NiCo3Si8 (Cmmm, orthorhombic), at 10 GPa / revTPSS / density of states within about 0.4 eV of the Fermi level: 0.239 states/eV per atom
ordered Ta0.375Nb0.625N (P3m1, trigonal) / PET-OMat-S (machine-learned potential) / volume: 11.0 Å³/atom
zinc-blende InP (F-43m) / GFN1-xTB (tight binding) / shear modulus (Hill average): 26.00 GPa / Young's modulus (Hill average): 69.19 GPa / elastic constant C11: 91.42 GPa / elastic constant C12: 56.32 GPa / elastic constant C44: 33.84 GPa / Poisson's ratio (Hill average): 0.331; vs observed: shear modulus = 34.3 GPa (isotropic average of measured elastic constants), Young's modulus = 89 GPa, C11 = 101 GPa, C12 = 56.1 GPa (298 K), C44 = 44.2 GPa (zinc blende, 300 K), Poisson's ratio = 0.292 (isotropic average of measured elastic constants)
Ga9Co3Nd2 (Cmcm, orthorhombic) / DFT (PBE) / lattice constant a: 12.87 Å / lattice constant b: 7.484 Å / lattice constant c: 9.595 Å
ReMoS2Se2 (P-6m2, hexagonal), at 6 GPa / DFT (PBEsol) (remark: doubtful: the cells may be in different spin or electronic states, so their differences needn't come from the stated change) / density of states at the Fermi level: 0.712 states/eV per atom
magnesium metasilicate perovskite / HSE06@PBE / computed band gap: 7.83 eV; vs observed: MgSiO3 (enstatite, Pbca): band gap = 8.8 eV (300 K, normal-incidence specular reflectance)
purple plague (AuAl2) (Fm-3m), +0.8% uniaxial strain along [001] / DFT (PBE) (remark: without LO-TO splitting) / highest zone-center phonon frequency: 253 cm-1
In2GaAlP4 (Cm) / DFT (PBEsol) (remark: without LO-TO splitting) / highest zone-center phonon frequency: 425 cm-1
ordered AlTe0.5Se0.5, isolated sheet / DFT (PBE) / computed smallest direct gap: 1.897 eV
cadmium selenide, isolated sheet / DFT (PBE) (remark: doubtful) / ionization energy: 6.01 eV
ordered Mg0.5Zn0.5O (Pmma, orthorhombic), +1% biaxial strain in the (100) plane / MACE-MPA-0+D3(BJ) (machine-learned potential) / volume: 11.4 Å³/atom
WNbTe4 (P-6m2, hexagonal) / rev-vdW-DF2 / formation energy: -0.24 eV/atom
MgHfN2 (I-42d) / DFT (PBEsol) / static dielectric constant: 9.9
wurtzite CdS (P63mc) / AM05 / computed band gap: 1.18 eV; vs observed: band gap = 2.4 eV (bulk)
ordered W0.5Mo0.5S2 (Pmma, orthorhombic), at 4 GPa / GFN1-xTB (tight binding) / hole mass (harmonic mean over directions): 0.710 m_e
Pb2TiSnO6 (I4/m), at 8 GPa / DFT (PBEsol) / computed smallest direct gap: 2.327 eV
germanium dioxide (P6_3/mmc, hexagonal) / DFT (PBEsol) / volume: 20.8 Å³/atom; vs observed: GeO2 (P42/mnm): volume = 9.21 Å³/atom (diffraction)
K2BrI (P4/mmm), +2.25% shear strain between [100] and [001] / DFT (PBE) / mean distance to the nearest neighbour: 3.575 Å / shortest distance from I to its first shell of neighbours: 3.681 Å / longest distance from I to its first shell of neighbours: 3.707 Å
ordered AlSb0.5As0.5 (P-4m2, tetragonal) / DFT-LDA / volume: 25.3 Å³/atom
Ge2BiSbSe5 (R3m, rhombohedral) / optB88-vdW / computed smallest direct gap: 0.265 eV
Al3Ag2Co (P3m1, trigonal), no spin / BLYP (remark: doubtful: it includes the strain energy of another functional's geometry) / energy relative to the ferromagnetic start: 64.49 meV per Co atom
FeCo3 (Pm-3m, cubic) / PW91 / net magnetic moment: 1.84 μB/atom
C15 yttrium dialuminide / DFT (PBE) / volume: 20.3 Å³/atom
K2Ni4O7 (P-31m) / PBE+U / formation energy: -1.09 eV/atom
HfSSe, isolated sheet / vdW-DF2 / ionization energy: 6.19 eV
SnGe2Te3 (P-3m1) / rSCAN (remark: doubtful: it includes the strain energy of another functional's geometry) / formation energy: -0.07 eV/atom
TaNbW2S8 (P1), -2% biaxial strain in the (100) plane / GFN1-xTB (tight binding) / computed band gap: 0.00 eV
CaZn3O4 (R3m), -2.4% uniaxial strain along [11-20] / HSE06+D4 / computed smallest direct gap: 2.687 eV
CuPt-ordered InAlP2 (R3m), -4.5% biaxial strain in the (0001) plane / TPSS / volume: 21.8 Å³/atom
SrAg4PBi (R3m) / DFT (PBEsol) / formation energy: -0.23 eV/atom
Ta2O5 (Pbam) / DFT-LDA / formation energy: -3.01 eV/atom; vs observed: Ta2O5 (phase not stated): formation enthalpy = -2062 kJ/mol, or -3.0528 eV/atom
diamond cubic silicon (Fd-3m, cubic) / SCC-DFTB (tight binding) / volume: 20.3 Å³/atom; vs observed: volume = 20.02 Å³/atom (298 K, diffraction)